r2SCAN meta-GGA run on RbTiSe2 in C2/c finished: energy of formation = -1.4 eV/atom
r²SCAN+U run on LiY5Mo2O12 in Cm finished: energy of formation = -3.3 eV/atom
r²SCAN+rVV10 run on CuZn(OH)4 in P1 finished: energy of formation = -1.1 eV/atom
DFT (PBE) run on manganese(II) sulfate (MnSO4) in Pc finished: energy of formation = -1.4 eV/atom; vs experiment: MnSO4 (Cmcm): formation enthalpy = -254.6 kcal/mol, or -1.8401 eV/atom (298 K, evaluated from literature data)
r²SCAN+rVV10 run on NiB2O4 in C2/c finished: energy of formation = -2.2 eV/atom
r²SCAN+U run on Cs2NiFeO4 in C2 finished: energy of formation = -1.5 eV/atom
r2SCAN meta-GGA run on La2Co5C3 in P4/mbm finished: energy of formation = -0.1 eV/atom
r²SCAN+U run on sodium ferrate(V) (Na3FeO4) in Pmn21 finished: energy of formation = -1.5 eV/atom
r2SCAN meta-GGA run on MnSnN2 in Pna21 finished: energy of formation = -0.2 eV/atom
DFT (PBE) run on Ta3WB3 in Cmcm finished: energy of formation = -0.7 eV/atom
r²SCAN+rVV10 run on SrZnBr4 in P-421c finished: energy of formation = -1.7 eV/atom
DFT (PBE) run on GaTa4P4Te4 in F-43m finished: energy of formation = -0.3 eV/atom
r²SCAN+U+rVV10 run on (NO2)CoNF4 in Cm finished: energy of formation = -1.2 eV/atom
r²SCAN+rVV10 run on K2AuSb in Cmcm finished: energy of formation = -0.6 eV/atom
HSEsol run on K2Li3InTe4 in Pmc21 finished: energy of formation = -1.0 eV/atom
DFT (PBE) run on ZrNbSi in I4/mmm finished: energy of formation = -0.8 eV/atom
vdW-DF3-opt2 run on rhombohedral lanthanum oxyfluoride finished: energy of formation = -4.0 eV/atom; vs experiment: formation enthalpy = -1211 kJ/mol (powder, 298 K, oxide melt drop solution calorimetry)
r²SCAN+rVV10 run on YThTeBr5 in Pm finished: energy of formation = -1.9 eV/atom
DFT (PBE) run on K3Sc5O9 in P-3m1 finished: energy of formation = -2.9 eV/atom
r²SCAN+U run on ZnCr2F12 in R-3 finished: energy of formation = -2.4 eV/atom
r2SCAN meta-GGA run on UZrTa2N4 in P-3m1 finished: energy of formation = -1.5 eV/atom
r2SCAN meta-GGA run on Fe2IrSi in P-43m finished: energy of formation = -0.4 eV/atom
r2SCAN meta-GGA run on LaPt in Cmcm, without spin polarization finished: energy of formation = -1.3 eV/atom; vs experiment: LaPt (Cmcm): formation enthalpy = -199 kJ/mol (298 K, high temperature calorimetry)
r2SCAN meta-GGA run on K2ZnTe2 in P-4m2 finished: energy of formation = -0.9 eV/atom